Calculated properties

According to PET-OMAD-S (machine-learned potential), η-Zn2Mg (P63/mmc) has a volume of 16 Å³ per atom. When it is measured, the volume is 16.23 Å³/atom (diffraction).
At the PBE+D3(BJ) level, Bi4Sb2Te9 (C2/m) (uniaxial [010] strain of -4.5%) shows a lattice constant a of 20.59 Å, a lattice constant b of 4.152 Å, a lattice constant c of 14.63 Å, a density of 7.614 g/cm³, a mean distance to the nearest neighbour of 3.048 Å and a shortest distance from Te to its first shell of neighbours of 2.986 Å.
At the PBE+SOC level, ordered Al0.25Ga0.75P0.25As0.75 (Pm) shows a calculated smallest direct gap of 0.969 eV.
According to optB86b-vdW, Pt2Si3C3Sn2 (P3m1) (biaxial ε∥ = -1.2%, (11-20) plane) has a density of states within about 0.2 eV of the Fermi level of 0.262 states/eV per atom.
According to rev-vdW-DF2, RuTaN2 (P-6) has a density of states within about 0.4 eV of the Fermi level of 0.714 states/eV per atom.
At the rigid-ion Morse (force field) level, magnesium aluminate spinel (biaxial ε∥ = -1%, (001) plane) shows an energy relative to the unstrained cell of 1.222 meV/atom and a mean in-plane stress, positive in tension of -2.130 GPa.
At the HSE06 level, PtSnS4 (P2/m) shows a calculated smallest direct gap of 2.281 eV.
According to PBE, CoCuSbP (P3m1) has a lowest optical phonon at the zone centre (negative if imaginary) of 64.70 cm⁻¹.
At the MACE-MPA-0 (machine-learned potential) level, HgCdTe2 (P63mc) (on the lattice of HgZnTe2) (remark: without LO-TO splitting) shows a highest zone-center phonon frequency of 165 cm⁻¹.
At the SevenNet-0 (machine-learned potential) level, Ti2Se (P-3m1) shows a formation energy of -0.7 eV per atom.
According to r2SCAN, W2VTiN2 (C2221) (biaxial ε∥ = -3%, (001) plane) has a lattice constant a of 5.786 Å, a lattice constant b of 7.540 Å, a lattice constant c of 6.096 Å, a density of 12.35 g/cm³, a mean distance to the nearest neighbour of 2.036 Å and a shortest distance from W to its first shell of neighbours of 2.053 Å.
According to PBEsol, Fe4O5 (Cmcm) has a density of states within about 0.4 eV of the Fermi level of 0.777 states/eV per atom, a spin polarisation near the Fermi level of -67.25 % and a largest spin moment on one atom of 3.714 μB.